Computed values

formula & space group & case & lab value & method & remark & result \\
\hline
trigonal Al$_{3}$InSb$_{2}$P$_{2}$ & P3m1, #156 & - & - & PET-MAD-S 1.6 (machine-learned potential) & - & volume 26.2 Å³ per atom \\
tetragonal MoBaO$_{4}$ & - & - & - & r²SCAN & - & relative permittivity ε$_{r}$ (electronic contribution, averaged over directions) 3.377; orientationally averaged refractive index in the long-wavelength limit 1.837; optical anisotropy Δn (n$_{e}$ − n$_{o}$) -0.006 \\
CsSbCl6 & R-3 & - & - & mBEEF & - & theoretical smallest direct gap 2.546 eV \\
NiBi2 & C2/m & at 1.5 GPa & - & r²SCAN & - & cell parameter a 12.84 angstrom; cell length b 4.035 angstrom; c 5.506 angstrom; ρ$_{calc}$ 11.29 g/cc; mean nearest-neighbour (NN) spacing 2.675 angstrom; minimum first-shell coordination distance d$_{min}$ of Bi 2.710 angstrom \\
tetragonal NiPtCo$_{2}$Cu$_{2}$ & P4/mmm, #123 & - & - & r²SCAN & - & frequency of the lowest Γ-point optical mode (negative values denote imaginary frequencies) 79.17 cm^-1 \\
Zr2CoSi2 & C2/m & -3% uniaxial strain along [100] & - & AM05 & - & D(E) averaged from about 0.2 eV below to about 0.2 eV above E$_{F}$ 0.681 states/eV per atom \\
trigonal MoTa$_{2}$Se$_{4}$Te$_{2}$ & P3m1, #156 & -3.6% strain along [11$\bar{2}$0], no Poisson relaxation & - & rVV10 & - & D(E) averaged from about 0.2 eV below to about 0.2 eV above E$_{F}$ 0.637 states/eV per atom; uniaxial stress (tension positive) -5.079 GPa \\
orthorhombic Li$_{2}$SiO$_{3}$ & Cmc2$_{1}$, #36 & - & volume 9.83 Å³/atom (298 K, diffraction) & r²SCAN & - & volume 9.7 Å³ per atom \\
monoclinic AlFeO$_{4}$ & P2$_{1}$/c, #14 & - & - & PBEsol+DMFT & not the ground state & largest screened d-shell local moment in the paramagnetic phase 2.804 μB; max. instantaneous d moment 3.075 μB \\
tetragonal InMg$_{2}$Y$_{3}$ & P4/mmm, #123 & - & - & MN15-L & - & D(E) averaged from about 0.2 eV below to about 0.2 eV above E$_{F}$ 0.941 states/eV per atom \\
tetragonal Cu$_{3}$PSe$_{4}$ & I$\bar{4}$2m, #121 & - & Cu3PSe4 (Pmn21): band gap 1.35 eV (optical band gap) & HSE06 & - & theoretical band gap E$_{g}$ 1.27 eV \\
Ga4AlN2As3 & R3m & - & - & GGA-PBEsol & - & volume 17.6 Å³ per atom \\
Sn2KRbSb2 & P4mm & - & - & r²SCAN & - & volume 39.0 Å³ per atom \\
Hg4SnS4Te & R3m & - & - & HSE06 & - & D(E) averaged from about 0.2 eV below to about 0.2 eV above E$_{F}$ 0.184 states/eV per atom \\
trigonal NbHf$_{2}$C$_{3}$ & P$\bar{3}$m1, #164 & +0.8% uniaxial strain parallel to [0001] & - & r²SCAN & - & D(E) averaged from about 0.2 eV below to about 0.2 eV above E$_{F}$ 0.247 states/eV per atom; strain energy 1.234 meV per atom; uniaxial stress (tension positive) 3.875 GPa \\
KInS & P21/m & - & - & HSE06 & without LO-TO splitting & top zone-centre optical mode 218 cm^-1 \\
orthorhombic ordered Ge$_{0.5}$Si$_{2.5}$C & Amm2, #38 & - & - & GFN1-xTB (tight binding) & - & frequency of the lowest Γ-point optical mode (negative values denote imaginary frequencies) 67.69 cm^-1 \\
CaGe4O9 & C2 & - & - & MACE-MPA-0 (machine-learned potential) & - & formation enthalpy -2.05 eV atom⁻¹ \\
hexagonal HfS & P6$_{3}$/mmc, #194 & same cell size and shape as TiS & - & AM05 & - & D(E) averaged from about 0.2 eV below to about 0.2 eV above E$_{F}$ 0.408 states/eV per atom; average v$_{F}$ 4.598 10⁵ m/s \\
trigonal Ga$_{2}$In$_{3}$ScN$_{6}$ & P3m1, #156 & - & - & HSE06 & - & theoretical smallest direct gap 1.776 eV \\
orthorhombic TiNbTa$_{2}$N$_{4}$ & Pmm2, #25 & - & - & r²SCAN & - & volume 10.5 Å³ per atom \\
tetragonal Ag$_{4}$Rb$_{3}$KSe$_{4}$ & I4mm, #107 & +1.8% [001]/[110] shear strain & - & MACE-MPA-0 (machine-learned potential) & - & strain energy 0.252 meV per atom; σ$_{shear}$ 0.159 GPa \\
trigonal GaHgCl & P3m1, #156 & - & - & r²SCAN+rVV10 & - & formation enthalpy -0.43 eV atom⁻¹ \\
Na2Cd2F4BrCl & I4mm & - & - & r²SCAN & doubtful & m$_{h}$* (harmonic average over directions) 2.183 mₑ \\